DFT results

CoBrCl [Pna21] by r²SCAN+U => cell volume per atom 28.6 Å³/atom
tetragonal europium yttrium sulfide EuY₂S₄ [I4̄2d, No. 122] by r2SCAN (remark: the magnetic order is undecided) => total magnetic moment per atom 1.00 μB/atom
WI3 [P63/mcm] by r²SCAN+U => cell volume per atom 41.0 Å³/atom
SnGe5As4 [C2/m] by r2SCAN => calculated Eg^dir 0.61 eV
orthorhombic cobalt platinum scandium oxide CoPt₂ScO₆ [Imma, No. 74] by r²SCAN+U => incompressibility 229 GPa
orthorhombic sodium manganese trifluoride (NaMnF₃) [Imma, No. 74] by r2SCAN => calculated Eg 2.90 eV
CsBF4 [P42/nmc] by r2SCAN => formation energy -3.25 eV per atom; vs lab value: CsBF4 (Pnma): formation enthalpy -1887.8 kJ/mol, or -3.261 eV/atom (298 K)
orthorhombic distrontium silicide, element: H by r2SCAN => avg. E_bind of interstitial H 0.19 eV per atom, volumetric swelling on hydrogen uptake -1.6 %, inserted H per f.u. 1, energy above the convex hull of competing phases when fully loaded with hydrogen 164 meV/atom, magnitude of the volume change per added H atom 1.6 Å^3
CuMn2F6 [P-1] by r²SCAN+U => largest atom-resolved magnetic moment 4.25 μB, magnetization 0.41 T, energy of the lowest non-ferromagnetic order relative to the ferromagnetic state -50 meV per magnetic atom
monoclinic lithium chromium sulfide LiCr₅S₈ [C2/m, No. 12] by r2SCAN => formation energy -1.09 eV per atom
tetragonal Bi₂CdO₂Se₂ [P4₂/nmc, No. 137] by r²SCAN+rVV10 => shear elastic modulus 29 GPa, Young's modulus E 78 GPa
tetragonal cesium sodium gallium fluoride Cs₂NaGaF₆ [I4̄, No. 82] by HSE06 => calculated Eg^dir 7.78 eV
rhombohedral cesium thallium scandium fluoride Cs₂TlScF₆ [R3, No. 146] by r2SCAN => D_calc 4.88 g cm⁻³, energy above the convex hull of competing phases 30 meV/atom, cohesive energy (E_coh) 4.59 eV per atom
norrishite (KLiMn₂Si₄O₁₂) by r²SCAN+U => cell volume per atom 11.8 Å³/atom; vs lab value: volume 11.74 Å³/atom (diffraction)
monoclinic cesium mercury chromium chloride Cs₄HgCrCl₈ [C2/m, No. 12] by r²SCAN+U (remark: the magnetic order is undecided) => largest atom-resolved magnetic moment 3.40 μB, magnetization 0.10 T, energy of the lowest non-ferromagnetic order relative to the ferromagnetic state 0.0 meV per magnetic atom
CaPbCl4 [I41/amd] by r²SCAN+rVV10 => total magnetic moment per atom 0.00 μB/atom
cubic barium hafnium sulfide (BaHfS₃) [Pm3̄m, No. 221] by HSE06 => calculated Eg 1.44 eV
trigonal Ni₃Si₅B [P3m1, No. 156] by PBE => formation energy -0.20 eV per atom
MgHgSiS4 [I-4] by r2SCAN => total magnetic moment per atom 0.00 μB/atom
vacancy-ordered double perovskite thallium zirconium chloride by r²SCAN+rVV10 => cell volume per atom 27.1 Å³/atom
YFe4B4 [P42/n] by r2SCAN => total magnetic moment per atom 0.00 μB/atom
cubic manganese titanium oxide MnTi₂O₄ [Fd3̄m, No. 227] by r2SCAN => largest atom-resolved magnetic moment 3.86 μB, magnetization 0.45 T, magnitude of the spin polarization at the Fermi level 93 %, energy of the lowest non-ferromagnetic order relative to the ferromagnetic state 13.1 meV per magnetic atom
hexagonal europium cadmium silicide EuCdSi [P6̄2m, No. 189] by r2SCAN => total magnetic moment per atom 2.33 μB/atom
trigonal cesium indium tin sulfide CsInSn₂S₆ [P3̄1m, No. 162] by HSE06 => calculated Eg^dir 2.77 eV